Formula & Symmetry & Case & Functional & Remark & Calculated direct band gap [eV] & measured \\
\hline
wurtzite MgO & P63mc & -0.8% uniaxial strain along [11-20] & GW (G₀W₀@PBE) & - & 5.680 & unstrained MgO (rocksalt, Fm-3m): band gap = 7.77 eV (300 K) \\
chalcopyrite copper gallium diselenide & I-42d & +3% uniaxial strain along [110] & PBE0 & - & 1.955 & unstrained CuGaSe2 (I-42d): band gap = 1.63 eV \\
SrCaTi2O6 & R3m & on the lattice of BaCaTi2O6 & optB86b-vdW & - & 2.364 & - \\
CdPbO2 & P4mm & - & PBE0@PBE & - & 2.323 & - \\
Sr2HfSnO6 & P4/mmm & - & HSE06@PBE & - & 4.864 & - \\
Sr2BiNbO6 & Pmm2 & - & HSE06@PBE & - & 3.159 & - \\
orthorhombic Ag8SnSe6 & - & +5.4% shear strain between [010] and [001] & hybrid DFT (HSE06) & doubtful: the step to a band edge, which was taken from another method's bands, may not hold here & 0.734 & unstrained Ag8SnSe6 (β', Pmn21): optical gap = 0.83 eV (295 K, absorption edge) \\
ordered Sn0.125Si0.875 & P-43m & +1% biaxial strain in the (001) plane & GW (G₀W₀@PBE) & - & 0.565 & - \\
zinc-blende ZnO & - & +1.8% shear strain between [001] and [110] & GW (G₀W₀@PBE) & - & 1.796 & unstrained ZnO (zinc blende, F-43m): band gap = 3.27 eV \\
In6WO12 & R-3 & - & DFT (LDA) & - & 2.062 & - \\
ordered WSe1.5Te0.5 & Pmn2_1 & - & HSEsol & - & 1.337 & - \\
ordered AlAs0.75Sb0.25 & R3m & at 8 GPa & GW (G₀W₀@PBE) & - & 1.938 & - \\
Be10ZnCdO12 & P1 & +2% biaxial strain in the (010) plane & HSE06@PBE & - & 4.813 & - \\
SnBi2Te4 & - & two-dimensional crystal & HSE06@PBE & - & 1.141 & - \\
AlI3O9 & P6_3 & - & WC & - & 3.148 & - \\
ordered Ge0.75Si0.25 & P3m1 & - & PW91 & - & 0.159 & - \\
BiSbTe2 & P3m1 & - & PBE+D3 & doubtful: the gap is so narrow that the bands may be crossed or inverted & 0.062 & - \\
PZT 50/50 (Pb2ZrTiO6) & R3m & +0.5% biaxial strain in the (0001) plane & HSE03 & - & 4.022 & - \\
ordered AlAs0.2Sb0.8 & Imm2 & - & DFT (PBEsol) & - & 0.859 & - \\
BN & Fmm2 & -3% uniaxial strain along [001] & HSE06@PBE & - & 5.972 & BN (hexagonal (h-BN), P63/mmc): smallest direct gap = 6.45 eV (film, doped, 300 K, photocurrent excitation spectroscopy) \\
MgGeTi2O6 & R3 & - & DFT (PBEsol) & - & 2.047 & - \\
Li8HfO6 & R-3 & +1.6% biaxial strain in the (0001) plane & DFT (PBEsol) & - & 5.438 & - \\
TiMo3S6Se2 & - & two-dimensional crystal & hybrid DFT (HSE06) & doubtful: the step to a band edge, which was taken from another method's bands, may not hold here & 0.499 & - \\
ZrPtS2Se2 & - & two-dimensional crystal & WC & - & 0.906 & - \\
YGa4AlN6 & P3m1 & - & DFT (LDA) & - & 1.730 & - \\
calcium selenogallate (CaGa2Se4) & I-4 & - & GLLB-SC & - & 3.868 & - \\
LiNbO3-type manganese titanate & - & -2.25% biaxial strain in the (0001) plane, other dimensions held & DFT (PBEsol) & - & 0.636 & - \\
CuScSn2O6 & R3 & on the lattice of CuAlSn2O6 & hybrid DFT (HSE06) & - & 1.772 & - \\
TiSi3O8 & P3m1 & +1.2% uniaxial strain along [1-100] & DFT (PBEsol) & - & 4.378 & - \\
Ga2Al2Se3S & P3m1 & at 3 GPa & PBE+D3(BJ) & - & 1.693 & - \\
boron phosphate (BPO4) & P3_121 & at 15 GPa & DFT (r2SCAN) & - & 8.908 & - \\
ordered Sn0.5Ge0.5O & P4/nmm & - & PBE0@PBE & - & 3.299 & - \\